DFT results

RPBE run on SrMnGe (space group P4/nmm), compare: elements finished: V0 (RPBE) = 24.93 A^3/atom, RPBE enthalpy of formation ΔHf at 0 K = -0.376 eV/atom, maximum atomic moment m_max at the RPBE level = 3.68 μ_B; vs measured: volume = 24.26 Å³/atom (diffraction)
RPBE run on RhNiPrAs₂ (space group P4/nmm, #129), compare: mixture (remark: 4f levels left out) finished: V0 (RPBE) = 18.08 A^3/atom, RPBE enthalpy of formation ΔHf at 0 K = -0.828 eV/atom
RPBE run on TcTe7S4O27F (space group P1), compare: mixture finished: V0 (RPBE) = 17.56 A^3/atom, RPBE enthalpy of formation ΔHf at 0 K = -0.981 eV/atom, maximum atomic moment m_max at the RPBE level = 2.15 μ_B
RPBE run on RuMo₃TaTi₂ (space group Pnma, #62), compare: mixture finished: V0 (RPBE) = 16.09 A^3/atom, RPBE enthalpy of formation ΔHf at 0 K = -0.303 eV/atom
RPBE run on Ti2Ni-type CoHf₂, compare: mixture finished: V0 (RPBE) = 18.61 A^3/atom, RPBE enthalpy of formation ΔHf at 0 K = -0.265 eV/atom
RPBE run on Na₂SiP₂O₈ (space group P3̄, #147), compare: mixture finished: V0 (RPBE) = 12.72 A^3/atom, RPBE enthalpy of formation ΔHf at 0 K = -2.129 eV/atom
RPBE run on ScTlO₃ (space group Ibca, #73), compare: mixture finished: V0 (RPBE) = 14.24 A^3/atom, RPBE enthalpy of formation ΔHf at 0 K = -1.866 eV/atom
RPBE run on Ta₃Ti₅N₈ (space group Im3̄m, #229), compare: mixture finished: V0 (RPBE) = 10.24 A^3/atom, RPBE enthalpy of formation ΔHf at 0 K = -1.230 eV/atom
RPBE run on PtNa₃ (space group P6₃/mmc, #194), compare: elements finished: V0 (RPBE) = 26.06 A^3/atom, RPBE enthalpy of formation ΔHf at 0 K = -0.078 eV/atom
RPBE run on TmTi31C32 (space group C2/m), compare: mixture (remark: 4f levels left out) finished: V0 (RPBE) = 10.50 A^3/atom, RPBE enthalpy of formation ΔHf at 0 K = -0.740 eV/atom
RPBE run on CuLa₄Sb₄ (space group P4̄3m, #215), compare: mixture finished: V0 (RPBE) = 32.73 A^3/atom, RPBE enthalpy of formation ΔHf at 0 K = -1.113 eV/atom
RPBE run on CsCu5AuP2 (space group P4/mmm), compare: mixture finished: V0 (RPBE) = 20.45 A^3/atom, RPBE enthalpy of formation ΔHf at 0 K = -0.185 eV/atom
RPBE run on Al₄ZnNb₁₀ (space group P4₂/mnm, #136), compare: mixture finished: V0 (RPBE) = 17.40 A^3/atom, RPBE enthalpy of formation ΔHf at 0 K = -0.270 eV/atom
RPBE run on SrO₂ (space group I4/mmm, #139), compare: structure finished: V0 (RPBE) = 15.38 A^3/atom, RPBE enthalpy of formation ΔHf at 0 K = -1.701 eV/atom; vs measured: volume = 13.76 Å³/atom (diffraction), formation enthalpy = -153.6 kcal/mol, or -2.22 eV/atom (298 K)
RPBE run on Ga₂ZnGeAs₄ (space group I4̄, #82), compare: mixture finished: V0 (RPBE) = 24.35 A^3/atom, RPBE enthalpy of formation ΔHf at 0 K = -0.230 eV/atom
RPBE run on CuRuZrSc (space group P4/nmm, #129), compare: mixture finished: V0 (RPBE) = 17.76 A^3/atom, RPBE enthalpy of formation ΔHf at 0 K = -0.415 eV/atom
RPBE run on ScCo2As (space group Fm-3m), compare: mixture finished: V0 (RPBE) = 13.75 A^3/atom, RPBE enthalpy of formation ΔHf at 0 K = -0.337 eV/atom, maximum atomic moment m_max at the RPBE level = 1.11 μ_B
RPBE run on LiRh3Ga2 (space group P-3m1), compare: mixture finished: V0 (RPBE) = 13.75 A^3/atom, RPBE enthalpy of formation ΔHf at 0 K = -0.621 eV/atom
RPBE run on CuAu-type PtNi, compare: elements finished: V0 (RPBE) = 13.72 A^3/atom, RPBE enthalpy of formation ΔHf at 0 K = -0.105 eV/atom, maximum atomic moment m_max at the RPBE level = 0.81 μ_B; vs measured: Pt0.5Ni0.5 (alloy, Fm-3m): formation enthalpy = -9.264 kJ/mol (298 K, solid solution, from solid Pt and Ni)
RPBE run on HfCa₂O₄ (space group Pmc2₁, #26), compare: mixture finished: V0 (RPBE) = 14.53 A^3/atom, RPBE enthalpy of formation ΔHf at 0 K = -3.016 eV/atom
RPBE run on Zr₂O₃ (space group P4̄m2, #115), compare: mixture finished: V0 (RPBE) = 11.65 A^3/atom, RPBE enthalpy of formation ΔHf at 0 K = -2.866 eV/atom
RPBE run on Co₂GeSi (space group P2₁, #4), compare: mixture finished: V0 (RPBE) = 11.90 A^3/atom, RPBE enthalpy of formation ΔHf at 0 K = -0.321 eV/atom
RPBE run on Sn₂W₅Ta₆ (space group P4/mmm, #123), compare: mixture finished: V0 (RPBE) = 18.87 A^3/atom, RPBE enthalpy of formation ΔHf at 0 K = -0.040 eV/atom
RPBE run on Ta₂Hf₃Ca₄N₁₀ (space group C2/m, #12), compare: mixture finished: V0 (RPBE) = 13.63 A^3/atom, RPBE enthalpy of formation ΔHf at 0 K = -1.206 eV/atom
RPBE run on ZnY₂ (space group Pnma, #62), compare: mixture finished: V0 (RPBE) = 26.98 A^3/atom, RPBE enthalpy of formation ΔHf at 0 K = -0.250 eV/atom
RPBE run on Ba3Nb8HO13 (space group Cmmm), compare: mixture finished: V0 (RPBE) = 13.85 A^3/atom, RPBE enthalpy of formation ΔHf at 0 K = -2.194 eV/atom
RPBE run on Be₂Co (space group Cmmm, #65), compare: elements finished: V0 (RPBE) = 8.67 A^3/atom, RPBE enthalpy of formation ΔHf at 0 K = -0.246 eV/atom, maximum atomic moment m_max at the RPBE level = 0.00 μ_B
RPBE run on TaTi₄₇Hf₁₅Si (space group Pm, #6), compare: mixture finished: V0 (RPBE) = 19.05 A^3/atom, RPBE enthalpy of formation ΔHf at 0 K = 0.004 eV/atom
RPBE run on CuScSb (space group P3m1, #156), compare: mixture finished: V0 (RPBE) = 20.31 A^3/atom, RPBE enthalpy of formation ΔHf at 0 K = -0.561 eV/atom
RPBE run on IrMnSi₂ (space group Fm3̄m, #225), compare: mixture finished: V0 (RPBE) = 12.30 A^3/atom, RPBE enthalpy of formation ΔHf at 0 K = -0.418 eV/atom
RPBE run on Cu₃Hf₈Y₂Ca₃SrTe₆ (space group I4/mmm, #139), compare: mixture finished: V0 (RPBE) = 26.78 A^3/atom, RPBE enthalpy of formation ΔHf at 0 K = -0.824 eV/atom